Task: estimate the PBEsol+SOC result for Mn$_{2}$HfAsP in #123.
Answer: D(E) averaged from about 0.4 eV below to about 0.4 eV above E$_{F}$ 0.811 states/eV per atom

Q: What does DFT (PBEsol) give for RbKCs$_{2}$Se$_{6}$ in #8 (in the Cs$_{2}$KRbTe$_{6}$ lattice)?
A: The calculated smallest valence-to-conduction band gap at the same k-point is 0.920 eV.

Task: estimate the DFT-LDA result for BiGaWO6 in P312, trigonal.
Answer: calculated smallest valence-to-conduction band gap at the same k-point 1.529 eV

In the lab, InAgSe2 (I-42d) shows a volume of 27.00 Å³/atom (diffraction).
Task: estimate the SevenNet-l3i5 (machine-learned potential) result for InAgSe$_{2}$ in #166.
Answer: volume per atom 23.2 Å³ per atom

Q: What does HSE06+D3 give for PbH$_{3}$F$_{2}$NOS in #2 (under 0.5 GPa)?
A: The calculated smallest valence-to-conduction band gap at the same k-point is 5.746 eV.

Q: What does r2SCAN meta-GGA give for PtCr in #51 (-2% (001) biaxial strain)?
A: The longest center-to-vertex distance in the Pt coordination polyhedron is 2.776 Å and the ε$_{⊥}$ (normal to the (001) plane) is 1.369 %.

Task: estimate the PET-OMat-S (machine-learned potential) result for Sn$_{2}$Cu$_{3}$Pd$_{4}$ in #12.
Answer: bulk elastic modulus 139 GPa

Task: estimate the r2SCAN meta-GGA result for CaSr$_{2}$B$_{6}$O$_{12}$ in #148.
Answer: harmonic average of the effective mass of holes over crystal directions 2.733 m_e and median optical transition energy E$_{med}$ 12.18 eV

Task: estimate the DFT (PBEsol) result for CmPt$_{2}$ in #227 (uniaxial [111] strain of -0.5%).
Answer: total magnetic moment per atom 2.31 μ_B/atom

Q: What does mBEEF give for ReMo$_{3}$S$_{6}$Te$_{2}$ in #8 (under 4 GPa)?
A: The D(E) averaged from about 0.4 eV below to about 0.4 eV above E$_{F}$ is 0.239 states/eV per atom.

Q: What does DFT-LDA give for CuCo in #221 (remark: without LO-TO splitting)?
A: The ω$_{max}$(Γ) is 291 cm⁻¹.

Task: estimate the DFT (PBEsol) result for AuHgNi$_{10}$ in #12.
Answer: volume per atom 11.7 Å³ per atom

Task: estimate the r2SCAN meta-GGA result for orthorhombic-I ZrO$_{2}$ (under +1.5% shear between [010] and [001]).
Answer: electron effective mass m* 1.43 m_e

Task: estimate the HSE06 hybrid DFT result for PbO$_{2}$ in #12.
Answer: calculated smallest valence-to-conduction band gap at the same k-point 0.771 eV

Q: What does MACE-MPA-0 (machine-learned potential) give for Cd$_{12}$Mo in #204?
A: The longitudinal acoustic velocity (polycrystalline average) is 2.865 km s⁻¹, the shear sound speed (polycrystalline) is 1.217 km s⁻¹ and the Debye temperature from elastic constants is 145.4 K.

Q: What does HSE06 hybrid DFT give for NiCo$_{2}$Fe in #119 (-0.8% (001) biaxial strain)?
A: The total magnetic moment per atom is 1.86 μ_B/atom.

Q: What does HSE06 hybrid DFT give for β-SnSe (biaxially strained by +3% in the (001) plane, cell otherwise fixed)?
A: The electron effective mass m* is 0.21 m_e.

Task: estimate the PBEsol+SOC result for AlCo$_{5}$ in #189 (under 8 GPa).
Answer: D(E) averaged from about 0.2 eV below to about 0.2 eV above E$_{F}$ 1.254 states/eV per atom, largest single-site spin moment (m$_{max}$) 1.344 μB and largest magnitude of the atomic orbital moment μ$_{L}$ 0.068 μB

Task: estimate the DFT (PBEsol) result for MnMoAs in #129 (remark: not the ground state).
Answer: D(E) averaged from about 0.2 eV below to about 0.2 eV above E$_{F}$ 0.887 states/eV per atom, DOS spin polarization near E$_{F}$ -20.75 %, largest single-site spin moment (m$_{max}$) 2.827 μB, magnetocrystalline anisotropy energy (positive for an easy axis) -0.170 meV/atom, volumetric magnetocrystalline anisotropy K$_{mc}$ (positive for easy axis, negative for easy plane) -1.823 MJ/m³ and m$_{L}$ (most magnetic element) 0.032 μB

Q: What does vdW-DF-cx give for Sn$_{3}$Ge$_{4}$S$_{3}$Se$_{4}$ in #160 (remark: doubtful: it includes the strain energy of another functional's geometry)?
A: The enthalpy of formation is -0.43 eV atom⁻¹.

Q: What does PET-OMat-S (machine-learned potential) give for Cd$_{2}$BaRb$_{2}$Se$_{4}$ in #12?
A: The bulk elastic modulus is 15 GPa.

Q: What does TM give for LuZrFeGe2 in C2/m (remark: doubtful: it includes the strain energy of another functional's geometry)?
A: The enthalpy of formation is -0.74 eV atom⁻¹.

Q: What does AM05 give for SnPd$_{2}$ in #194?
A: The volume per atom is 16.4 Å³ per atom.

Q: What does r2SCAN meta-GGA give for rutile SnO2 in P42/mnm?
A: The harmonic average of the effective mass of holes over crystal directions is 1.426 m_e.

Q: What does rVV10 give for MnW$_{2}$Te$_{4}$Se$_{2}$ in #156 (remark: not the ground state)?
A: The enthalpy of formation is -0.06 eV atom⁻¹.

Task: estimate the TASK result for Rb$_2$TaNbO$_6$ in Imm2 (+1.12% [010]/[100] shear strain).
Answer: calculated smallest valence-to-conduction band gap at the same k-point 3.380 eV

Q: What does r2SCAN meta-GGA give for IrCo$_{3}$TaW in #160 (remark: without LO-TO splitting)?
A: The ω$_{max}$(Γ) is 378 cm⁻¹.

Q: What does EAM (force field) give for Ni$_{5}$Mo in #65?
A: The Hill-averaged shear modulus G$_{H}$ is 54.00 GPa, the polycrystalline Young's modulus (Hill) is 145.8 GPa, the ν$_{VRH}$ is 0.350, the longitudinal acoustic velocity (polycrystalline average) is 4.988 km s⁻¹, the shear sound speed (polycrystalline) is 2.397 km s⁻¹ and the Debye temperature from elastic constants is 355.8 K.

Q: What does GFN1-xTB (tight binding) give for ordered Zr$_{0.5}$Ti$_{2.5}$S$_{4}$ in #65 (uniaxial [001] strain of +3%)?
A: The D(E) averaged from about 0.4 eV below to about 0.4 eV above E$_{F}$ is 2.969 states/eV per atom.

Task: estimate the r2SCAN0 result for Zn$_{3}$BeTeS$_{3}$ in #46.
Answer: median optical transition energy E$_{med}$ 7.827 eV

Q: What does PBEsol+DMFT give for Nb$_{2}$CuSe$_{6}$ in #12?
A: The largest screened d-shell local moment in the paramagnetic phase is 0.104 μB, the largest instantaneous d-electron local moment is 1.683 μB and the quasiparticle mass enhancement is 1.037.

Task: estimate the r2SCAN meta-GGA result for Ti4NbW3Cu4 in P-1.
Answer: D(E) averaged from about 0.4 eV below to about 0.4 eV above E$_{F}$ 0.636 states/eV per atom